First-principles data

With a Pourbaix diagram (r2SCAN+D4, with tabulated energies of ions and oxides), we obtain for TaSbO₃ [#82] a maximum fraction of atoms other than O and H dissolved or released as gas at pH 1 between −0.7 and 0.7 V of 50 %, a Pilling–Bedworth ratio for the O-containing solids formed at the material's least stable point from −0.7 to 0.7 V at pH 1 of 0.0 and a max. ΔG_pbx (pH 1, −0.7 to 0.7 V) of 0.58 eV atom⁻¹.
With a Pourbaix diagram (r2SCAN+rVV10, with tabulated energies of ions and oxides), we obtain for Hg₃Te₂Se [#144] a maximum fraction of atoms other than O and H dissolved or released as gas at pH 1 between −0.7 and 0.7 V of 67 %, a Pilling–Bedworth ratio for the O-containing solids formed at the material's least stable point from −0.7 to 0.7 V at pH 1 of 0.0 and a max. ΔG_pbx (pH 1, −0.7 to 0.7 V) of 0.38 eV atom⁻¹.
With a Pourbaix diagram (r2SCAN, with tabulated energies of ions and oxides), we obtain for TlHg₂GaSe₄ [#114] a maximum fraction of atoms other than O and H dissolved or released as gas at pH 1 between −0.7 and 0.7 V of 75 %, a Pilling–Bedworth ratio for the O-containing solids formed at the material's least stable point from −0.7 to 0.7 V at pH 1 of 0.0 and a max. ΔG_pbx (pH 1, −0.7 to 0.7 V) of 0.38 eV atom⁻¹.
With a Pourbaix diagram (r2SCAN+rVV10, with tabulated energies of ions and oxides), we obtain for IrSbTe [#198] a maximum fraction of atoms other than O and H dissolved or released as gas at pH 1 between −0.7 and 0.7 V of 33 %, a Pilling–Bedworth ratio for the O-containing solids formed at the material's least stable point from −0.7 to 0.7 V at pH 1 of 0.6 and a max. ΔG_pbx (pH 1, −0.7 to 0.7 V) of 0.47 eV atom⁻¹.